Computed values

Formula  Symmetry  System  Theory  Volume [Å³/atom]  experiment
ordered Mg0.5Zn0.5F2  Cmmm, orthorhombic  -  SevenNet-0 (machine-learned potential)  11.8  -
paraelectric LiTaO3  -  at 8 GPa  r²SCAN  10.2  LiTaO3 (R3c) at ambient pressure: volume = 10.56 Å³/atom (diffraction)
NbRuRhCo  Pmmm, orthorhombic  -  PBEsol  13.4  -
CdCuO2  R3m  -  MACE-MPA-0 (machine-learned potential)  14.2  -
NiMo2  Fm-3m  -  PBE  15.8  -
B2 YZn  Pm-3m  -  LDA  21.0  volume = 22.90 Å³/atom (diffraction)
Ti2PdZn  P4/mmm, tetragonal  +2% biaxial strain in the (001) plane  MACE-MPA-0 (machine-learned potential)  16.0  -
HfTi5N6  C2/m  -  LAK  10.2  -
MnS2  Pnnm, orthorhombic  -  AM05  13.4  MnS2 (Pa-3): volume = 18.76 Å³/atom (diffraction)
Y2Sc2InN5  I4mm, tetragonal  +1% biaxial strain in the (001) plane  MACE-MPA-0 (machine-learned potential)  13.4  -
RuNi3Si8  P4/mmm, tetragonal  -  LDA  13.2  -
V2RuB2  P4/mnc  -  PBE  10.1  -
PbSrZrSnO6  P4/mmm, tetragonal  -  SevenNet-0 (machine-learned potential)  14.4  -
InGaO3  R-3, rhombohedral  -  PET-OMat-S (machine-learned potential)  11.6  InGaO3 (P63/mmc): volume = 11.42 Å³/atom (diffraction)
Sr2HfTiO6  P4/mmm, tetragonal  at 3 GPa  PET-OMAD-S (machine-learned potential)  12.6  -
CsPbCl3  R3m  -  PBEsol  35.4  CsPbCl3 (Pm-3m): volume = 35.22 Å³/atom (diffraction)